Relaxed structures from a DFT study of Rh on Li's site in LiNbO3 (R3c)

They can include metastable forms and reference structures, such as a clean host or a free molecule. Learned potentials proposed many of the starting structures, and made any amorphous part.

A periodic cell (Li15Nb16O48Rh, charge -1, atomic moments summing to 1 μB), relaxed in r2SCAN with forces of up to 0.17 eV/Å left:
80
Lattice="-5.1376 -8.8986 0 -10.2753 0 0 -5.1376 -2.9662 -9.2559" pbc="T T T"
Rh -10.319 -11.724 -9.019
Nb -12.706 -10.488 -8.55
Nb -18.008 -10.372 -8.623
Nb -15.394 -5.929 -8.608
Nb -10.278 -5.907 -8.585
O -14.56 -10.596 -7.713
O -12.143 -8.86 -7.698
O -17.291 -8.801 -7.721
O -14.413 -7.285 -7.708
O -9.268 -7.26 -7.695
O -11.958 -6.123 -7.717
O -6.787 -6.065 -7.702
O -14.672 -4.37 -7.685
O -9.624 -4.396 -7.668
O -11.924 -2.821 -7.688
O -9.402 -10.399 -7.627
O -7.109 -2.829 -7.171
Li -15.388 -8.913 -7.038
Li -10.284 -8.806 -6.916
Li -7.813 -4.554 -6.892
Li -12.818 -4.432 -6.926
Nb -12.84 -7.423 -6.278
Nb -7.668 -7.427 -6.293
Nb -10.265 -2.872 -6.302
Nb -5.217 -2.947 -6.285
O -16.138 -10.279 -5.384
O -13.834 -8.79 -5.406
O -8.676 -8.747 -5.38
O -16.283 -7.566 -5.386
O -11.15 -7.568 -5.398
O -13.525 -5.896 -5.393
O -8.367 -5.859 -5.401
O -11.319 -4.308 -5.43
O -13.791 -3.146 -5.36
O -10.918 -10.283 -5.341
O -6.103 -4.355 -5.32
O -8.73 -3.15 -5.252
Li -12.828 -10.388 -4.714
Li -7.736 -10.378 -4.682
Li -15.368 -5.919 -4.673
Li -10.277 -5.873 -4.671
Nb -10.26 -8.859 -3.958
Nb -7.688 -4.472 -3.958
Nb -12.785 -4.405 -4.006
Nb -15.409 -8.884 -3.947
O -11.936 -9.056 -3.117
O -6.807 -9.045 -3.067
O -14.713 -7.35 -3.079
O -9.572 -7.32 -3.058
O -11.838 -5.784 -3.08
O -9.366 -4.617 -3.055
O -4.225 -4.622 -3.089
O -12.135 -2.883 -3.072
O -6.977 -2.905 -3.098
O -9.275 -1.347 -3.072
O -4.132 -1.326 -3.061
O -6.731 -5.833 -3.047
Li -12.809 -7.391 -2.354
Li -10.243 -2.963 -2.374
Li -5.104 -2.947 -2.381
Li -7.705 -7.405 -2.29
Nb -5.098 -5.847 -1.699
Nb -7.651 -1.506 -1.692
Nb -2.58 -1.483 -1.657
Nb -10.229 -5.909 -1.625
O -13.314 -8.796 -0.869
O -6.141 -7.231 -0.79
O -13.717 -6.082 -0.767
O -5.825 -4.37 -0.768
O -10.941 -4.329 -0.763
O -8.685 -2.808 -0.753
O -3.545 -2.849 -0.752
O -5.979 -1.659 -0.773
O -11.168 -1.596 -0.756
O -8.367 -8.816 -0.724
O -11.233 -7.235 -0.723
O -8.606 -6.102 -0.712
Li -10.243 -8.831 -0.008
Li -7.685 -4.483 0.001
Li -12.828 -4.441 -0.028

A periodic cell (Li15Nb16O48Rh, charge -1, atomic moments summing to 1 μB), relaxed in r2SCAN with forces of up to 0.31 eV/Å left:
80
Lattice="-5.1376 -8.8986 0 -10.2753 0 0 -5.1376 -2.9662 -9.2559" pbc="T T T"
Li -12.827 -7.491 -9.219
Li -17.882 -7.348 -9.225
Li -10.347 -2.977 -9.248
Nb -18.094 -10.386 -8.689
Nb -15.372 -5.91 -8.559
Nb -12.846 -10.435 -8.532
Nb -10.259 -5.988 -8.545
O -14.554 -10.566 -7.677
O -17.306 -8.855 -7.661
O -12.157 -8.889 -7.652
O -14.415 -7.308 -7.668
O -11.948 -6.139 -7.664
O -6.783 -6.14 -7.689
O -9.606 -4.419 -7.679
O -11.86 -2.793 -7.68
O -9.408 -10.52 -7.578
O -9.289 -7.316 -7.627
O -14.674 -4.43 -7.632
O -6.789 -2.887 -7.571
Li -15.417 -8.933 -7.011
Li -12.801 -4.42 -6.983
Li -10.299 -8.899 -6.871
Li -7.724 -4.514 -6.926
Nb -7.642 -7.523 -6.281
Nb -10.306 -2.97 -6.293
Nb -5.139 -2.983 -6.261
Nb -12.855 -7.439 -6.242
O -13.828 -8.819 -5.355
O -11.173 -7.631 -5.351
O -8.361 -5.921 -5.39
O -11.293 -4.361 -5.403
O -6.115 -4.373 -5.39
O -8.632 -3.186 -5.371
O -16.098 -10.356 -5.332
O -10.949 -10.359 -5.33
O -8.684 -8.807 -5.341
O -16.28 -7.627 -5.324
O -13.547 -5.931 -5.338
O -13.743 -3.176 -5.335
Li -10.275 -5.967 -4.654
Li -7.694 -1.551 -4.681
Li -5.146 -5.921 -4.632
Li -12.844 -1.518 -4.609
Nb -7.709 -4.56 -4.005
Nb -12.812 -4.461 -3.955
Nb -15.383 -8.972 -3.926
Nb -10.245 -8.928 -3.921
O -11.928 -9.138 -3.065
O -11.827 -5.844 -3.111
O -6.642 -5.825 -3.1
O -9.363 -4.677 -3.064
O -4.217 -4.7 -3.052
O -6.949 -2.992 -3.107
O -9.248 -1.449 -3.061
O -6.802 -9.109 -3.046
O -14.655 -7.478 -2.974
O -9.573 -7.391 -3.034
O -12.147 -2.945 -3.038
O -4.121 -1.402 -3.042
Li -12.704 -7.463 -2.451
Li -7.692 -7.407 -2.392
Li -10.268 -3.022 -2.313
Li -5.065 -3.04 -2.34
Nb -7.591 -1.695 -1.709
Nb -5.034 -5.953 -1.593
Nb -10.295 -5.926 -1.604
Nb -2.566 -1.502 -1.591
O -6.487 -7.146 -0.863
O -11.295 -7.315 -0.79
O -10.957 -4.359 -0.763
O -5.951 -1.746 -0.773
O -13.27 -9.047 -0.69
O -8.429 -8.902 -0.693
O -13.57 -5.89 -0.735
O -5.797 -4.443 -0.68
O -8.67 -2.931 -0.745
O -3.522 -2.878 -0.71
O -11.146 -1.665 -0.736
Rh -15.152 -8.339 -0.626
O -8.72 -6.083 -0.628

A periodic cell (Li15Nb16O48Rh, charge -2), relaxed in r2SCAN with forces of up to 0.25 eV/Å left:
80
Lattice="-5.1376 -8.8986 0 -10.2753 0 0 -5.1376 -2.9662 -9.2559" pbc="T T T"
Li -12.74 -7.456 -9.219
Li -10.323 -2.976 -9.204
Nb -10.207 -5.96 -8.611
Nb -18.01 -10.388 -8.541
Nb -12.863 -10.445 -8.527
Nb -15.366 -5.948 -8.516
O -9.233 -7.311 -7.686
O -11.906 -6.167 -7.694
O -14.555 -10.542 -7.636
O -9.398 -10.543 -7.643
O -17.286 -8.891 -7.634
O -12.164 -8.904 -7.633
O -14.408 -7.348 -7.644
O -6.78 -6.134 -7.637
O -14.684 -4.455 -7.583
O -9.613 -4.385 -7.649
O -11.874 -2.85 -7.648
O -6.78 -2.897 -7.582
Li -10.278 -8.875 -6.911
Li -12.781 -4.519 -6.928
Li -7.739 -4.499 -6.922
Li -15.393 -8.91 -6.807
Nb -5.138 -2.978 -6.259
Nb -12.847 -7.429 -6.229
Nb -7.693 -7.431 -6.228
Nb -10.268 -2.951 -6.228
O -8.743 -8.791 -5.404
O -11.16 -7.604 -5.355
O -8.397 -5.889 -5.353
O -13.48 -5.843 -5.393
O -10.97 -10.351 -5.34
O -16.05 -10.331 -5.293
O -13.843 -8.748 -5.301
O -16.313 -7.612 -5.331
O -11.259 -4.324 -5.345
O -6.113 -4.345 -5.349
O -8.59 -3.162 -5.338
O -13.739 -3.115 -5.339
Li -17.965 -10.344 -4.652
Li -15.36 -5.955 -4.673
Li -12.884 -10.35 -4.615
Li -10.294 -5.952 -4.606
Nb -10.266 -8.921 -3.926
Nb -7.693 -4.454 -3.932
Nb -12.824 -4.398 -3.925
Nb -15.444 -8.865 -3.746
O -7.061 -9.016 -3.289
O -14.58 -7.211 -3.238
O -11.954 -9.099 -3.059
O -11.856 -5.785 -3.053
O -6.693 -5.831 -3.099
O -4.228 -4.584 -3.052
O -9.249 -1.436 -3.075
O -9.621 -7.357 -3.047
O -9.357 -4.652 -3.022
O -12.144 -2.867 -3.042
O -6.982 -2.941 -3.024
O -4.168 -1.364 -3.015
Li -12.774 -7.428 -2.364
Li -7.772 -7.331 -2.352
Li -10.274 -3.02 -2.285
Li -5.053 -2.979 -2.248
Nb -5.057 -5.988 -1.71
Nb -10.301 -5.945 -1.575
Nb -7.677 -1.535 -1.622
Nb -2.485 -1.303 -1.646
Rh -15.726 -8.778 -1.057
O -13.489 -8.867 -0.761
O -6.405 -7.028 -0.782
O -5.724 -4.37 -0.754
O -11.082 -1.887 -0.753
O -8.534 -8.781 -0.718
O -11.302 -7.333 -0.74
O -13.715 -6.108 -0.709
O -10.996 -4.439 -0.69
O -8.649 -2.891 -0.698
O -3.499 -2.733 -0.675
O -6.031 -1.645 -0.71
O -8.694 -6.054 -0.642
Li -2.568 -4.38 -0.016

A periodic cell (Li37Nb38O114Rh, charge +2), relaxed in r2SCAN:
190
Lattice="7.7065 10.3818 4.6279 12.8441 -1.4831 -4.6279 -5.1376 11.8649 -4.6279" pbc="T T T"
Rh 7.706 10.381 -9.034
O 8.416 8.978 -7.751
O 6.137 10.468 -7.75
O 8.566 11.696 -7.75
Li 5.128 8.885 -6.952
Li 10.292 8.896 -6.952
Li 7.702 13.361 -6.951
Nb 10.292 5.936 -6.23
Nb 2.564 10.364 -6.23
Nb 7.707 10.381 -6.175
Nb 10.263 14.843 -6.23
O 12.159 3.015 -5.367
O 9.278 4.577 -5.366
O 6.812 5.747 -5.368
O 11.954 5.755 -5.356
O 4.458 7.475 -5.374
O 9.587 7.486 -5.386
O 1.574 9.016 -5.357
O 6.728 9.002 -5.369
O 11.847 9.021 -5.373
O -0.9 10.209 -5.365
O 4.258 10.2 -5.385
O 9.39 10.224 -5.368
O 1.894 11.922 -5.367
O 7.001 11.918 -5.369
O 12.167 11.925 -5.369
O 4.139 13.472 -5.369
O 9.273 13.457 -5.386
O 6.813 14.648 -5.372
O 11.946 14.645 -5.365
O 9.589 16.374 -5.358
O 11.858 17.92 -5.367
Li 10.277 2.989 -4.635
Li 2.569 7.412 -4.622
Li 7.712 7.401 -4.619
Li 12.847 7.417 -4.622
Li 0.019 11.852 -4.636
Li 5.123 11.868 -4.619
Li 10.285 11.876 -4.619
Li 7.704 16.315 -4.622
Li 12.824 16.304 -4.635
Nb 10.201 0.073 -3.98
Nb -2.468 13.375 -3.98
Nb 15.386 17.696 -3.98
Nb 12.851 4.447 -3.919
Nb 7.717 4.451 -3.931
Nb -0.005 8.892 -3.919
Nb 5.125 8.894 -3.92
Nb 10.285 8.889 -3.92
Nb 2.566 13.337 -3.931
Nb 7.709 13.36 -3.92
Nb 12.836 13.354 -3.931
Nb 10.273 17.804 -3.919
O 8.604 -0.165 -3.051
O 5.82 1.539 -3.054
O 10.964 1.53 -3.059
O 3.559 3.088 -3.057
O 8.703 3.08 -3.061
O 13.848 3.078 -3.056
O 11.169 4.26 -3.055
O 3.252 5.99 -3.053
O 8.391 5.985 -3.055
O 6.128 7.536 -3.057
O 11.271 7.528 -3.053
O -1.69 8.713 -3.056
O 3.453 8.719 -3.053
O 8.601 8.715 -3.061
O 13.735 8.718 -3.053
O 0.675 10.442 -3.055
O 5.817 10.438 -3.061
O 10.96 10.436 -3.056
O 16.096 10.436 -3.056
O -1.586 11.985 -3.06
O 3.557 11.986 -3.055
O 8.701 11.989 -3.061
O 0.885 13.168 -3.061
O 6.031 13.169 -3.057
O 11.17 13.171 -3.055
O 16.306 13.167 -3.054
O -1.874 14.876 -3.05
O 8.395 14.894 -3.052
O 13.531 14.894 -3.06
O 0.992 16.436 -3.054
O 6.131 16.434 -3.053
O 11.274 16.44 -3.055
O 16.389 16.431 -3.051
O 3.463 17.618 -3.057
O 13.741 17.626 -3.061
O 10.96 19.351 -3.056
O 6.026 4.264 -3.05
O 13.53 5.984 -3.046
O 0.987 7.536 -3.047
O 13.843 11.984 -3.049
O 3.249 14.894 -3.049
O 8.602 17.622 -3.047
Li 7.697 1.491 -2.3
Li -0.003 5.94 -2.313
Li 5.138 5.938 -2.311
Li 10.277 5.929 -2.315
Li 15.408 5.924 -2.313
Li 2.566 10.381 -2.315
Li 7.707 10.381 -2.318
Li 12.839 10.378 -2.31
Li 0.013 14.835 -2.3
Li 5.143 14.827 -2.311
Li 10.277 14.833 -2.315
Li 15.41 14.817 -2.3
Li 7.715 19.278 -2.313
Nb 0.037 3.008 -1.653
Nb 17.926 7.425 -1.654
Nb 5.156 20.71 -1.653
Nb 5.153 2.99 -1.64
Nb 10.274 2.969 -1.612
Nb 2.566 7.413 -1.609
Nb 7.705 7.418 -1.614
Nb 12.847 7.413 -1.609
Nb 0.003 11.863 -1.612
Nb 5.141 11.864 -1.614
Nb 10.273 11.861 -1.614
Nb 15.384 11.865 -1.639
Nb 2.582 16.288 -1.639
Nb 7.706 16.317 -1.609
Nb 12.841 16.311 -1.612
O 1.811 0.031 -0.751
O 4.129 1.579 -0.76
O 1.69 2.789 -0.76
O 17.289 8.968 -0.763
O 19.616 10.451 -0.752
O 17.116 11.686 -0.758
O 1.872 17.879 -0.76
O 4.138 19.386 -0.762
O 1.69 20.661 -0.751
O 6.802 2.787 -0.738
O 4.451 4.497 -0.735
O 9.586 4.506 -0.738
O 11.851 6.049 -0.74
O 1.567 6.05 -0.74
O 6.706 6.055 -0.74
O 4.239 7.234 -0.731
O 9.381 7.232 -0.74
O 14.526 7.231 -0.739
O 1.882 8.957 -0.74
O 7.023 8.958 -0.748
O 12.166 8.953 -0.732
O 4.14 10.505 -0.741
O 9.28 10.501 -0.747
O 14.43 10.504 -0.734
O 1.678 11.692 -0.737
O 6.815 11.685 -0.746
O 11.952 11.679 -0.739
O 4.46 13.41 -0.74
O 9.596 13.407 -0.741
O 14.736 13.397 -0.739
O 11.854 14.947 -0.738
O 1.58 14.961 -0.739
O 6.713 14.957 -0.731
O 4.237 16.143 -0.733
O 9.385 16.138 -0.739
O 7.025 17.863 -0.74
Li 2.567 4.465 0.002
Li 7.698 4.453 -0.004
Li 5.14 8.902 -0.015
Li 10.271 8.899 -0.015
Li 15.401 8.889 0.002
Li 7.708 13.344 -0.015
Li 12.845 13.338 -0.005
Li 2.577 13.354 -0.004
Li 5.153 17.791 0.002
Nb 5.139 5.937 0.703
Nb 10.272 5.916 0.686
Nb 2.556 10.391 0.686
Nb 7.706 10.381 0.694
Nb 12.838 10.38 0.703
Nb 5.141 14.826 0.703
Nb 10.29 14.836 0.686
O 3.462 5.743 1.58
O 5.822 7.475 1.588
O 10.964 7.469 1.573
O 3.556 9.015 1.572
O 8.701 9.014 1.559
O 13.844 9.024 1.581
O 6.025 10.201 1.558
O 11.164 10.201 1.588
O 8.393 11.926 1.56
O 6.132 13.465 1.588
O 8.598 14.656 1.572
O 5.813 16.374 1.581
Li 7.721 7.426 2.264
Li 5.142 11.845 2.266
Li 10.259 11.871 2.264

A periodic cell (Li37Nb38O114Rh, charge +4, atomic moments summing to 1.9 μB), relaxed in r2SCAN with forces of up to 0.12 eV/Å left:
190
Lattice="7.7065 10.3818 4.6279 12.8441 -1.4831 -4.6279 -5.1376 11.8649 -4.6279" pbc="T T T"
Rh 7.725 10.357 -9.088
O 8.351 8.997 -7.802
O 6.226 10.505 -7.83
O 8.572 11.645 -7.793
Li 5.128 8.895 -6.959
Li 10.287 8.886 -6.963
Li 7.715 13.358 -6.974
Nb 10.298 5.943 -6.23
Nb 2.57 10.358 -6.233
Nb 10.25 14.859 -6.226
Nb 7.719 10.391 -6.149
O 12.158 2.997 -5.358
O 9.27 4.586 -5.366
O 6.805 5.744 -5.371
O 4.457 7.482 -5.376
O 9.584 7.499 -5.402
O 1.568 9.026 -5.354
O 6.73 9.006 -5.39
O 11.844 9.018 -5.38
O -0.928 10.226 -5.365
O 4.269 10.203 -5.398
O 9.403 10.233 -5.377
O 1.899 11.928 -5.371
O 6.997 11.927 -5.384
O 12.168 11.925 -5.374
O 4.139 13.475 -5.376
O 9.27 13.455 -5.399
O 11.943 14.642 -5.363
O 6.815 14.65 -5.378
O 9.589 16.383 -5.351
O 11.873 17.925 -5.362
O 11.952 5.749 -5.349
Li 10.277 3.028 -4.657
Li 0.026 11.836 -4.658
Li 12.793 16.293 -4.652
Li 2.567 7.418 -4.62
Li 7.71 7.403 -4.627
Li 12.845 7.412 -4.623
Li 5.124 11.868 -4.618
Li 10.288 11.88 -4.615
Li 7.71 16.318 -4.621
Nb 10.156 0.13 -4.04
Nb -2.411 13.425 -3.99
Nb 15.359 17.609 -4.019
Nb 12.856 4.449 -3.915
Nb 7.729 4.456 -3.936
Nb -0.012 8.891 -3.917
Nb 5.119 8.897 -3.922
Nb 10.287 8.884 -3.918
Nb 2.551 13.314 -3.942
Nb 7.712 13.367 -3.919
Nb 12.818 13.375 -3.94
Nb 10.274 17.809 -3.913
O 5.806 1.534 -3.051
O 10.978 1.531 -3.066
O 3.557 3.094 -3.061
O 8.703 3.074 -3.073
O 13.865 3.072 -3.065
O 11.168 4.257 -3.062
O 8.389 5.984 -3.055
O 6.133 7.544 -3.065
O 11.277 7.529 -3.053
O -1.704 8.707 -3.065
O 3.451 8.72 -3.052
O 8.601 8.716 -3.067
O 13.732 8.719 -3.05
O 5.816 10.442 -3.066
O 10.953 10.437 -3.059
O 16.098 10.43 -3.056
O 0.663 10.453 -3.069
O -1.61 11.979 -3.073
O 3.554 11.99 -3.055
O 8.701 11.991 -3.068
O 13.839 11.98 -3.053
O 0.876 13.174 -3.069
O 6.035 13.166 -3.064
O 11.169 13.174 -3.054
O 16.308 13.164 -3.055
O 3.252 14.896 -3.058
O 8.393 14.901 -3.051
O 13.533 14.898 -3.068
O 0.995 16.443 -3.057
O 6.13 16.428 -3.06
O 11.276 16.441 -3.061
O 3.468 17.626 -3.062
O 13.73 17.642 -3.071
O 10.961 19.364 -3.059
O 8.621 -0.162 -3.044
O 6.023 4.263 -3.045
O 3.245 5.996 -3.05
O 13.527 5.982 -3.042
O 0.979 7.546 -3.042
O -1.844 14.886 -3.033
O 16.38 16.42 -3.041
O 8.608 17.62 -3.044
Li 7.684 1.495 -2.296
Li 10.281 5.934 -2.345
Li 15.379 5.916 -2.323
Li 0 5.955 -2.318
Li 5.141 5.958 -2.316
Li 2.562 10.378 -2.333
Li 7.706 10.381 -2.325
Li 12.812 10.374 -2.313
Li 0.034 14.847 -2.28
Li 5.157 14.806 -2.311
Li 10.271 14.835 -2.321
Li 15.409 14.803 -2.284
Li 7.764 19.252 -2.324
Nb 5.209 20.585 -1.772
Nb 0.043 3.032 -1.683
Nb 5.162 3.022 -1.659
Nb 17.847 7.428 -1.717
Nb 15.328 11.866 -1.67
Nb 2.606 16.242 -1.669
Nb 10.291 2.932 -1.638
Nb 2.567 7.414 -1.603
Nb 7.701 7.421 -1.62
Nb 12.848 7.414 -1.601
Nb -0.022 11.862 -1.627
Nb 5.145 11.863 -1.617
Nb 10.266 11.86 -1.615
Nb 7.704 16.318 -1.602
Nb 12.841 16.323 -1.615
O 4.1 1.569 -0.781
O 9.574 4.495 -0.75
O 7.022 8.96 -0.752
O 19.634 10.4 -0.759
O 9.275 10.499 -0.751
O 17.127 11.692 -0.782
O 1.862 17.886 -0.788
O 7.024 17.879 -0.753
O 1.673 2.76 -0.743
O 6.791 2.78 -0.743
O 4.441 4.494 -0.724
O 11.854 6.043 -0.744
O 1.556 6.053 -0.745
O 6.695 6.062 -0.743
O 4.237 7.239 -0.721
O 9.382 7.227 -0.746
O 14.532 7.227 -0.744
O 12.16 8.948 -0.72
O 1.879 8.959 -0.739
O 17.301 8.951 -0.735
O 4.137 10.511 -0.743
O 14.431 10.503 -0.724
O 1.668 11.695 -0.74
O 6.819 11.684 -0.746
O 11.947 11.668 -0.739
O 4.469 13.416 -0.745
O 9.596 13.409 -0.74
O 14.734 13.393 -0.742
O 1.58 14.965 -0.743
O 6.715 14.961 -0.723
O 11.851 14.954 -0.737
O 9.379 16.144 -0.731
O 4.239 16.153 -0.731
O 4.126 19.417 -0.746
O 1.711 20.732 -0.74
Li 5.145 8.915 -0.06
Li 10.248 8.894 -0.091
Li 7.668 4.45 -0.03
Li 2.553 4.495 -0.004
Li 15.381 8.874 0.009
Li 7.713 13.337 -0.044
Li 12.839 13.331 -0.019
Li 2.585 13.363 -0.024
Li 5.176 17.785 0.009
Nb 10.241 5.827 0.62
Nb 5.14 5.94 0.709
Nb 2.521 10.429 0.653
Nb 7.702 10.382 0.69
Nb 12.828 10.381 0.71
Nb 5.138 14.826 0.708
Nb 10.307 14.846 0.673
O 3.463 5.746 1.588
O 10.987 7.438 1.561
O 5.834 7.48 1.605
O 3.544 9.019 1.571
O 8.698 9.002 1.552
O 13.845 9.03 1.583
O 6.021 10.204 1.552
O 11.141 10.212 1.612
O 8.401 11.915 1.564
O 6.132 13.457 1.597
O 8.603 14.651 1.587
O 5.809 16.375 1.586
Li 7.711 7.402 2.21
Li 5.138 11.857 2.221
Li 10.28 11.899 2.199
O 9.355 10.379 3.889

A periodic cell (Li37Nb38O114Rh, atomic moments summing to 2 μB), relaxed in r2SCAN:
190
Lattice="7.7065 10.3818 4.6279 12.8441 -1.4831 -4.6279 -5.1376 11.8649 -4.6279" pbc="T T T"
Rh 7.697 10.383 -9.027
O 8.483 8.879 -7.548
O 6.011 10.461 -7.54
O 8.626 11.804 -7.548
Li 5.107 8.859 -6.888
Li 10.333 8.892 -6.898
Li 7.693 13.396 -6.89
Nb 10.277 5.934 -6.229
Nb 2.571 10.385 -6.231
Nb 7.709 10.382 -6.182
Nb 10.279 14.834 -6.228
O 12.164 3.045 -5.361
O 9.285 4.568 -5.356
O 6.822 5.759 -5.355
O 11.953 5.759 -5.353
O 4.464 7.476 -5.354
O 1.58 9.02 -5.355
O 11.849 9.027 -5.354
O -0.876 10.194 -5.359
O 1.883 11.925 -5.356
O 12.156 11.929 -5.357
O 4.145 13.461 -5.357
O 6.812 14.647 -5.353
O 11.955 14.659 -5.354
O 9.589 16.372 -5.355
O 11.833 17.91 -5.362
O 9.603 7.469 -5.337
O 6.729 9.014 -5.306
O 4.236 10.199 -5.336
O 9.383 10.218 -5.305
O 7.016 11.918 -5.31
O 9.285 13.481 -5.339
Li 10.28 2.965 -4.615
Li 2.576 7.422 -4.615
Li 7.716 7.409 -4.596
Li 12.84 7.42 -4.614
Li -0.002 11.865 -4.615
Li 5.131 11.863 -4.598
Li 10.28 11.877 -4.597
Li 7.708 16.309 -4.614
Li 12.846 16.321 -4.614
Nb 10.267 -0.015 -3.919
Nb 7.712 4.448 -3.917
Nb 12.845 4.451 -3.918
Nb 0.004 8.899 -3.92
Nb 5.141 8.898 -3.9
Nb 10.277 8.901 -3.901
Nb 2.569 13.346 -3.918
Nb 7.706 13.348 -3.901
Nb -2.57 13.371 -3.917
Nb 12.844 13.352 -3.916
Nb 10.276 17.798 -3.918
Nb 15.434 17.794 -3.919
O 8.581 -0.168 -3.052
O 16.407 16.413 -3.05
O 5.824 1.545 -3.041
O 10.967 1.517 -3.039
O 3.564 3.09 -3.042
O 8.705 3.082 -3.044
O 13.842 3.094 -3.039
O 6.035 4.277 -3.046
O 11.171 4.262 -3.04
O 3.259 5.993 -3.043
O 8.394 5.988 -3.038
O 13.528 5.995 -3.045
O 0.999 7.537 -3.046
O 6.129 7.53 -3.026
O 11.271 7.533 -3.035
O -1.671 8.716 -3.04
O 3.459 8.722 -3.035
O 8.603 8.717 -3.027
O 13.733 8.724 -3.043
O 0.678 10.442 -3.039
O 5.821 10.439 -3.026
O 10.967 10.441 -3.026
O 16.096 10.439 -3.039
O -1.593 11.992 -3.04
O 3.559 11.985 -3.039
O 8.701 11.989 -3.027
O 13.83 11.986 -3.046
O 0.889 13.17 -3.043
O 6.028 13.174 -3.028
O 11.17 13.173 -3.039
O 16.303 13.169 -3.041
O -1.86 14.902 -3.05
O 3.258 14.883 -3.045
O 8.396 14.892 -3.036
O 13.532 14.894 -3.042
O 0.997 16.432 -3.04
O 6.132 16.43 -3.044
O 11.275 16.441 -3.039
O 3.463 17.617 -3.041
O 8.597 17.615 -3.046
O 13.753 17.633 -3.04
O 10.955 19.337 -3.038
Li 7.705 1.487 -2.301
Li 5.14 5.932 -2.296
Li 10.279 5.928 -2.3
Li 15.4 5.926 -2.302
Li 0.003 5.951 -2.302
Li 2.566 10.384 -2.3
Li 7.709 10.382 -2.288
Li 12.846 10.384 -2.296
Li 0.009 14.834 -2.297
Li 5.139 14.832 -2.298
Li 10.282 14.836 -2.301
Li 15.414 14.826 -2.299
Li 7.722 19.273 -2.302
Nb 0.018 3.01 -1.638
Nb 5.148 2.971 -1.604
Nb 10.274 2.957 -1.606
Nb 2.569 7.421 -1.601
Nb 7.706 7.413 -1.594
Nb 12.842 7.413 -1.601
Nb 17.936 7.41 -1.638
Nb -0.006 11.874 -1.606
Nb 5.137 11.869 -1.595
Nb 10.28 11.866 -1.595
Nb 15.408 11.87 -1.602
Nb 2.569 16.307 -1.603
Nb 7.712 16.315 -1.603
Nb 12.856 16.318 -1.606
Nb 5.166 20.734 -1.635
O 1.972 0.07 -0.778
O 19.499 10.574 -0.788
O 1.64 20.499 -0.783
O 4.164 1.621 -0.713
O 1.68 2.79 -0.722
O 6.823 2.795 -0.729
O 4.453 4.514 -0.734
O 9.593 4.5 -0.727
O 6.717 6.046 -0.725
O 11.853 6.045 -0.731
O 1.579 6.054 -0.729
O 4.243 7.239 -0.729
O 9.386 7.232 -0.724
O 14.52 7.242 -0.727
O 1.878 8.961 -0.731
O 7.027 8.957 -0.722
O 12.162 8.955 -0.73
O 17.296 8.959 -0.724
O 4.14 10.505 -0.725
O 9.283 10.506 -0.722
O 14.417 10.499 -0.734
O 1.672 11.692 -0.726
O 6.813 11.686 -0.721
O 11.958 11.693 -0.724
O 17.064 11.698 -0.705
O 4.448 13.409 -0.726
O 9.597 13.412 -0.725
O 14.722 13.412 -0.73
O 1.577 14.942 -0.73
O 6.716 14.955 -0.731
O 11.858 14.956 -0.727
O 4.253 16.137 -0.733
O 9.391 16.143 -0.73
O 1.891 17.829 -0.708
O 7.024 17.855 -0.729
O 4.142 19.4 -0.726
Li 7.71 4.449 0.019
Li 2.572 4.457 0.016
Li 5.138 8.901 0.003
Li 10.276 8.898 0.004
Li 15.411 8.901 0.016
Li 2.568 13.35 0.019
Li 7.709 13.351 0.001
Li 12.847 13.351 0.018
Li 5.143 17.797 0.015
Nb 5.135 5.924 0.707
Nb 10.275 5.918 0.705
Nb 2.557 10.393 0.703
Nb 7.708 10.383 0.722
Nb 12.856 10.383 0.707
Nb 5.133 14.841 0.706
Nb 10.292 14.839 0.703
O 3.46 5.758 1.587
O 5.813 7.472 1.567
O 10.977 7.464 1.575
O 3.546 9.01 1.573
O 8.699 9.014 1.585
O 13.836 9.016 1.587
O 6.026 10.207 1.585
O 11.174 10.196 1.568
O 8.4 11.925 1.586
O 6.136 13.48 1.564
O 8.6 14.671 1.573
O 5.828 16.373 1.588
Li 7.703 7.412 2.324
Li 5.142 11.878 2.321
Li 10.291 11.865 2.314
